Computed values

HSE06@PBE gives zinc metastannate (ZnSnO3) in R32, No. 155 (-1.2% biaxial strain in the (0001) plane) a calculated bandgap of 2.81 eV. Measurements on unstrained ZnSnO3 (R-3) find a band gap of 3.7 eV (powder, optical absorption).
HSE06 hybrid DFT gives Al4SSe2Te in P3m1, No. 156 a calculated bandgap of 1.23 eV.
GGA-PBE gives NbAs2 in C2/m (started as C2) a calculated bandgap of 0.00 eV. In experiments on NbAs2 (C2/m), the band gap is 0 eV (a metal, no gap).
r2SCAN meta-GGA gives wurtzite gallium nitride in P6_3mc, No. 186 a calculated bandgap of 2.35 eV. Experiment gives it a band gap of 3.44 eV (direct).
HSE06 hybrid DFT predicts that Al3Ga2N6Y in P3m1, No. 156 (-3.6% biaxial strain in the (0001) plane, other dimensions held) has a calculated bandgap of 1.07 eV.
GGA-PBEsol predicts that Fe3Ge2Mn3 in P-6m2, No. 187 (-3% uniaxial strain along [0001]) has a calculated bandgap of 0.00 eV.
PBE+SOC predicts that antifluorite magnesium plumbide (at 4.5 GPa) has a calculated bandgap of 0.00 eV.
r2SCAN+rVV10 predicts that C2Ge2Si3Zr in R3m, No. 160 has a calculated bandgap of 0.00 eV.
MS2 gives C4MoNbTa2 in R3m, No. 160 a calculated bandgap of 0.00 eV.
DFT-LDA gives KTi2CP in P4mm (-2.25% biaxial strain in the (110) plane) a calculated bandgap of 0.00 eV.
PBE+D3(BJ) predicts that orthorhombic silicon disulfide has a calculated bandgap of 2.61 eV.
PBE0@PBE gives sodium yttrium oxide (NaYO2) in R-3m, No. 166 a calculated bandgap of 6.60 eV.
revTPSS gives LuLaTe6 in Amm2 a calculated bandgap of 0.00 eV.
r2SCAN meta-GGA gives BrClH4MnO2 in Cm, No. 8 (+1.5% uniaxial strain along [010]) a calculated bandgap of 3.21 eV.
GGA-PBE gives Br6CsMg2Rb in P-6m2, No. 187 (on the lattice of CsRbMg2Cl6) a calculated bandgap of 4.23 eV.
GGA-PBE gives antiperovskite AlCLa3 (-3% biaxial strain in the (001) plane) a calculated bandgap of 0.00 eV.
HSE06@PBE predicts that PbAs2S4 in Pnma (at 1.5 GPa) has a calculated bandgap of 1.25 eV.
HSE06 hybrid DFT predicts that GaHfP2F in P-6m2 has a calculated bandgap of 0.43 eV.
r2SCAN meta-GGA gives LaNaO6Sn2 in Fm-3m, No. 225 (at 12 GPa) a calculated bandgap of 3.38 eV.
rVV10 predicts that S2Se3Te3Ti4 in P3m1, No. 156 has a calculated bandgap of 0.00 eV.
HSEsol gives zirconium germanate (ZrGeO4) in I-4m2, No. 119 (+1.5% biaxial strain in the (110) plane) a calculated bandgap of 4.84 eV.
HSE06 hybrid DFT gives orthorhombic zinc tin nitride in Pna2_1, No. 33 a calculated bandgap of 1.36 eV.
r2SCAN0 predicts that alpha-silicon nitride in P31c, No. 159 (+3% biaxial strain in the (0001) plane, other dimensions held) has a calculated bandgap of 6.68 eV. Experimentally, unstrained Si3N4 (P31c) has an optical gap of 5.6 eV (powder, diffuse reflectance edge).
DFT-LDA predicts that AsGaIn4P4 in Imm2, No. 44 has a calculated bandgap of 0.37 eV.